Formula & Symmetry & System & Functional & Result & measured \\
\hline
Cs2PdTe2 & Immm & - & HSE06 & calculated direct gap E_g,dir 2.175 eV & - \\
C14H18Br2N2Pd & P-1, triclinic & P = 2 GPa & B1WC & calculated direct gap E_g,dir 3.716 eV & - \\
TlLaIn2Cl6 (thallium lanthanum indium chloride) & R3, rhombohedral & - & HSE06 & calculated direct gap E_g,dir 4.638 eV; reciprocal of the direction-averaged inverse hole effective mass 2.296 m₀ & - \\
Mg2Cd6S7Se & P3m1 & - & PBEsol & calculated direct gap E_g,dir 0.966 eV & - \\
chalcopyrite silver gallium telluride & - & biaxially strained by +1% in the (001) plane & HSE06 & calculated direct gap E_g,dir 1.163 eV; reciprocal of the direction-averaged inverse hole effective mass 0.211 m₀; ΔE vs. the undeformed cell 0.896 meV atom⁻¹; average of the two in-plane principal stresses (tension taken as positive) 0.483 GPa & unstrained AgGaTe2 (I-42d): band gap 1.32 eV \\
InGaS3 (indium gallium sulfide) & P61, hexagonal & -1.5% strain applied along the [0001] axis & HSE12s & calculated direct gap E_g,dir 3.370 eV & unstrained InGaS3 (P61): band gap 2.73 eV (imaging spectroscopic ellipsometry) \\
thallium(I) nitrite (TlNO2) & P3121, trigonal & biaxially strained by +2.4% in the (0001) plane & optB88-vdW & calculated direct gap E_g,dir 1.863 eV & - \\
Lu3CuO6 & P-1 & +3% uniaxial strain along [010], other dimensions held & HSE06 & calculated direct gap E_g,dir 2.075 eV & - \\
tungsten disulphide (WS2) & P-6m2, hexagonal & P = 2 GPa & DSH & calculated direct gap E_g,dir 2.453 eV & WS2 (P63/mmc): smallest direct gap 1.97 eV (roughly, as the A exciton's energy, at an unstated temperature, by spectroscopic ellipsometry, on exfoliated multilayer flakes) \\
SrLa2HfO6 (strontium lanthanum hafnium oxide) & R-3, rhombohedral & - & GW (G0W0 from r2SCAN) & calculated direct gap E_g,dir 5.922 eV & - \\
LaInOSe2 & Aem2, orthorhombic & - & HSE06 & calculated direct gap E_g,dir 1.713 eV & - \\
barium tin oxide (BaSnO3) & Pm-3m, cubic & P = 12 GPa & PBEsol & calculated direct gap E_g,dir 2.154 eV & BaSnO3 (cubic perovskite, Pm-3m) at ambient pressure: smallest direct gap 3.5 eV (approximate) \\
C5FeO5 & C2/c & - & HSE06+D3 & calculated direct gap E_g,dir 4.941 eV & - \\
molybdenum trisulphide (MoS3) & Pnma, orthorhombic & biaxially strained by -1.2% in the (001) plane & B3LYP & calculated direct gap E_g,dir 2.244 eV & - \\
Mg4ZnS5 & R3m & +1.5% uniaxial strain along [11-20] & evGW0@r2SCAN & calculated direct gap E_g,dir 4.611 eV & - \\
B4 magnesium selenide & - & -2.25% strain applied along the [1-100] axis & HSE06@PBE & calculated direct gap E_g,dir 3.591 eV & unstrained MgSe (zinc blende, F-43m): band gap 4.05 eV (300 K) \\